TlSbO2 (P2_1/m, #11) was studied in r2SCAN+rVV10, where its formation energy equals -1.20 eV/atom.

Li2Al3SbO8 (R-3m) was studied in DFT (r2SCAN), where its formation energy equals -2.67 eV/atom.

Within DFT (r2SCAN), InSb2O4Cl (P4/mmm, #123) is found to have a formation energy of -1.50 eV/atom.

CaZnO2 (Pnma, #62) was studied in DFT (r2SCAN), where its formation energy equals -2.39 eV/atom.

Within DFT (r2SCAN), stannite Cu2HgGeS4 is found to have a formation energy of -0.37 eV/atom.

Within DFT (r2SCAN), Ni4Si8H (Amm2) (no spin) is found to have a formation energy of -0.18 eV/atom.

ordered K0.5Na0.5ZnP (P-3m1, #164) was studied in r2SCAN+rVV10, where its formation energy equals -0.56 eV/atom.

SmPd2Pb (Fm-3m) was studied in DFT (r2SCAN), where its formation energy equals -0.72 eV/atom.

Within DFT (r2SCAN), LaGeBO5 stillwellite (P3_1, #144) is found to have a formation energy of -2.78 eV/atom.

Within r2SCAN+rVV10, CsThAu4 (P6/mmm) is found to have a formation energy of -0.52 eV/atom.

Within DFT (r2SCAN), SrZnF4 (I4_1/amd, #141) is found to have a formation energy of -3.35 eV/atom.

Ni2ZrAl (P6_3/mmc, #194) was studied in DFT (r2SCAN), where its formation energy equals -0.64 eV/atom.

CsBaAu4 (P6/mmm, #191) was studied in DFT (r2SCAN), where its formation energy equals -0.57 eV/atom.

Within HSE06+D3, Hg2SeS3O14 (Pc) is found to have a formation energy of -0.96 eV/atom.

Within r2SCAN+rVV10, Hf2CuSb3 (P-4m2) is found to have a formation energy of -0.42 eV/atom.

YTaON2 (Cc, #9) was studied in hybrid DFT (HSE06), where its formation energy equals -2.06 eV/atom.

Experiment gives TaS2 (P63/mmc) a formation enthalpy of -1.223 eV/atom (powder, Kubaschewski's thermochemical tables). TaS2 (R-3m, #166) was studied in rev-vdW-DF2, where its formation energy equals -1.10 eV/atom.

Within DFT (r2SCAN), OsAl3 (P4_2/mnm, #136) is found to have a formation energy of -0.46 eV/atom.

TaCoAs (Pnma, #62) was studied in DFT (r2SCAN), where its formation energy equals -0.37 eV/atom.

Zr2SiP3 (P-4m2) was studied in DFT (LDA), where its formation energy equals -1.04 eV/atom.

Within DFT (r2SCAN), Rb4KF5 (I4/m) is found to have a formation energy of -2.88 eV/atom.

Lu2Os (I4/mcm, #140) was studied in DFT (PBE), where its formation energy equals -0.29 eV/atom.

PdPtSi (Pnma, #62) was studied in DFT (r2SCAN), where its formation energy equals -0.75 eV/atom.

BaMgSi (P4/nmm, #129) was studied in DFT (PBE), where its formation energy equals -0.41 eV/atom.

Within DFT (r2SCAN), Sr2AlSbO6 (Fm-3m, #225) is found to have a formation energy of -2.79 eV/atom.

Within r2SCAN+rVV10, TiSnO4 (Cmmm) is found to have a formation energy of -2.64 eV/atom.

Within DFT (r2SCAN), LiAc2Ru (Fm-3m, #225) is found to have a formation energy of -0.01 eV/atom.

PbHfF8 (Cmmm, #65) was studied in r2SCAN+rVV10, where its formation energy equals -3.02 eV/atom.

Cu2SiSe3 (P-1) was studied in DFT (r2SCAN), where its formation energy equals -0.27 eV/atom.

Within DFT (r2SCAN), ScZrF7 (P42nm) is found to have a formation energy of -4.12 eV/atom.

Within DFT (r2SCAN), EuSn2P2 (P-3m1, #164) is found to have a formation energy of -0.60 eV/atom.

Within r2SCAN+rVV10, K2PdH6 (Fm-3m, #225) is found to have a formation energy of -0.29 eV/atom.